| Crystal | Space group | System | Functional | Volume [Å³ per atom] | experiment |
|---|---|---|---|---|---|
| Cu1 Sc1 Si1 | #189 | - | r2SCAN | 15.4 | - |
| Zn2SiO4 phase IV | - | - | r2SCANh | 11.4 | Zn2SiO4 (R-3): volume = 12.42 Å³/atom (diffraction) |
| Ni1 Sb4 U2 | #115 | - | r2SCAN | 25.1 | - |
| Al1 Ca7 Mg24 O32 | #69 | - | r2SCAN0 | 10.2 | - |
| Mg3 Mo1 O6 | #148 | - | r2SCAN+rVV10 | 10.7 | - |
| Sc30C40O | Pm | no spin | r2SCAN | 12.0 | - |
| Co1 N1 Zr3 | #63 | - | r2SCAN | 16.2 | - |
| Ge1 Rh5 Si2 | #10 | - | r2SCAN | 13.5 | - |
| Cu2ZnSiS4 | Pmn21 | - | r2SCAN+rVV10 | 17.7 | volume = 18.26 Å³/atom (296 K, diffraction) |
| Al7 Cu1 La2 | #99 | - | r2SCAN | 20.3 | - |
| Fe1 Ir4 | #87 | - | r2SCAN+rVV10 | 13.7 | - |
| Cd1 Cu4 S8 Si2 Zn1 | #111 | - | r2SCAN | 18.5 | - |